Computed values

Formula & Space group & System & Method & Remark & Volume [Å³ per atom] & experiment \\
\hline
Zr$_{4}$S$_{3}$SeTe$_{4}$ & P3m1 & - & rVV10 & - & 28.0 & - \\
strontium calcium titanium fluoride (SrCaTi$_{2}$F$_{10}$) & C2 & - & SevenNet-0+D3(BJ) (machine-learned potential) & - & 15.8 & - \\
CaGeF$_{4}$ & Amm2 & - & DFT (r2SCAN) & - & 14.1 & - \\
TiMo3Si2C6 & P3m1 & +0.75% uniaxial strain along [0001] & MACE-MPA-0 (machine-learned potential) & - & 12.0 & - \\
Cs2CaS2 & Ibam & - & hybrid DFT (HSE06) & - & 38.4 & - \\
intermetallic SrAg$_{5}$ & F-43m & - & DFT (r2SCAN) & - & 20.9 & SrAg5 (P6/mmm): volume = 21.47 Å³/atom (diffraction) \\
HfNbIr4Zn2 & P4/mmm & - & DFT-PBEsol & - & 14.9 & - \\
Sb$_{3}$AlNAs$_{3}$ & Cm & ε$_{biax}$ = -3% in the (001) plane & DFT-PBEsol & - & 23.2 & - \\
Al6As5Sb & C222 & at 1 GPa & DFT (r2SCAN) & - & 23.6 & - \\
Cd$_{4}$SSe$_{3}$ & P3m1 & - & DFT (r2SCAN) & - & 28.0 & - \\
B33 NiTi & Cmcm & ε$_{biax}$ = -1.5% in the (001) plane & DFT (r2SCAN) & - & 13.3 & unstrained NiTi (P21/m): volume = 13.64 Å³/atom (diffraction) \\
CsAgHfF6 & P312 & - & DFT (r2SCAN) & - & 22.0 & - \\
V$_{6}$CN$_{2}$ & P-31m & - & DFT (r2SCAN) & - & 10.5 & - \\
cadmium mercury zinc selenide (Cd$_{2}$HgZnSe$_{4}$) & Cm & ε$_{biax}$ = +1.6% in the (001) plane & DFT (LDA) & - & 26.4 & - \\
tantalum ruthenium vanadium nitride (Ta$_{3}$RuVN$_{5}$) & P3m1 & - & DFT (r2SCAN) & - & 10.3 & - \\
molybdenum carbide (Mo$_{3}$C) & Immm & - & DFT-PBEsol & - & 13.1 & - \\
Hf$_{2}$SnS$_{4}$Se$_{2}$ & P-3m1 & - & MACE-MPA-0+D3(BJ) (machine-learned potential) & - & 23.2 & - \\
Mn7Al2 & P-3m1 & - & DFT (r2SCAN) & doubtful & 13.3 & - \\
intermetallic Ir$_{2}$AgAuSn$_{8}$ & I4/mmm & - & DFT-PBEsol & - & 22.9 & - \\
intermetallic ZrIrCu & Cmcm & at a pressure of 10 GPa & hybrid DFT (HSE06) & - & 15.6 & - \\
intermetallic CoAl$_{2}$ & Cmcm & - & hybrid DFT (HSE06) & - & 12.6 & - \\
In$_{2}$Al$_{4}$P$_{3}$As$_{3}$ & P3m1 & - & HSEsol & - & 22.9 & - \\
lithium oxide (LiO$_{8}$) & Cm & at a pressure of 1.5 GPa & hybrid DFT (HSE06) & doubtful: it relaxed to a cell whose proportions differ from the given one's by over 8% & 10.3 & - \\
magnesium cyanamide & R-3m & ε$_{biax}$ = -1% in the (11-20) plane & mBEEF & - & 10.8 & - \\
rock-salt sodium fluoride & - & - & PBEsol+D3 & - & 12.2 & volume = 12.44 Å³/atom (303 K, diffraction) \\
Li$_{3}$VS$_{3}$Se & R3m & - & MACE-MPA-0 (machine-learned potential) & - & 28.4 & - \\
barium magnesium zinc sulfide (Ba$_{6}$MgZnS$_{8}$) & R32 & - & DFT (r2SCAN) & - & 29.7 & - \\
Pb$_{2}$SiGe$_{3}$ & Imm2 & - & DFT (r2SCAN) & - & 28.0 & - \\
potassium lithium cadmium oxide (KLiCdO$_{2}$) & P3m1 & - & MACE-MPA-0 (machine-learned potential) & - & 15.2 & - \\
beryllium lithium bromide (BeLi$_{2}$Br$_{4}$) & I-42m & - & hybrid DFT (HSE06) & - & 26.7 & - \\
intermetallic Ti$_{2}$TaBi & P4/mmm & - & hybrid DFT (HSE06) & - & 18.6 & - \\
Ta2Al & Fmmm & - & DFT (r2SCAN) & - & 17.2 & - \\